Calculated properties

Crystal & Space group & Case & Method & Remark & Result & experiment \\
\hline
PdSn$_{6}$ & P4/mmm, no. 123 & - & GGA-PBEsol & - & enthalpy of formation -0.14 eV atom⁻¹ & - \\
ZrPd$_{2}$O$_{6}$ & P$\bar{3}$1m, no. 162 & - & vdW-DF & - & enthalpy of formation -1.55 eV atom⁻¹ & - \\
Hf$_{4}$GaGeB$_{2}$ & P$\bar{6}$m2, no. 187 & fixed Hf$_{4}$GaGeC$_{2}$ cell & r²SCAN & - & bulk elastic modulus 167 GPa & - \\
Au$_{7}$AgPdSn$_{3}$ & Imm2, no. 44 & - & optPBE-vdW & - & D(E) averaged from about 0.4 eV below to about 0.4 eV above E$_{F}$ 0.289 states/eV per atom & - \\
Ba$_{2}$SbSiAs & P2$_{1}$/m, no. 11 & - & GGA-PBEsol & - & theoretical band gap 0.00 eV & - \\
K$_{2}$CaZrSe$_{4}$ & P2/m, no. 10 & - & r²SCAN & - & harmonic mean of the directional hole effective masses 0.487 m_0 & - \\
columbium (Nb) & Cccm, no. 66 & - & PET-MAD-S 1.6 (machine-learned potential) & - & volume per atom 18.5 Å3/atom & Nb (Im-3m): volume 18.56 Å³/atom (diffraction) \\
CuCd$_{2}$GaS$_{4}$ & I$\bar{4}$2m, no. 121 & - & r²SCAN & - & volume per atom 21.9 Å3/atom & - \\
Ta$_{4}$Nb$_{3}$ & P6/mmm, no. 191 & - & r²SCAN-L & - & volume per atom 18.6 Å3/atom & - \\
Tl$_{2}$Cu$_{2}$SnSe$_{4}$ & C2/m, no. 12 & - & r²SCAN & - & theoretical band gap 0.00 eV & - \\
C$_{4}$H$_{4}$N$_{6}$S$_{2}$ & C2/c, no. 15 & pressure: 2 GPa & r²SCAN+D3(BJ) & - & lowest optical phonon frequency at Γ (imaginary shown as negative) 58.64 cm-1 & - \\
Mg$_{3}$Zn$_{4}$Si$_{2}$ & P$\bar{6}$2m, no. 189 & - & PET-OMAD-S (machine-learned potential) & without LO-TO splitting & highest phonon wavenumber at q = 0 (without LO–TO splitting) 298 cm-1 & - \\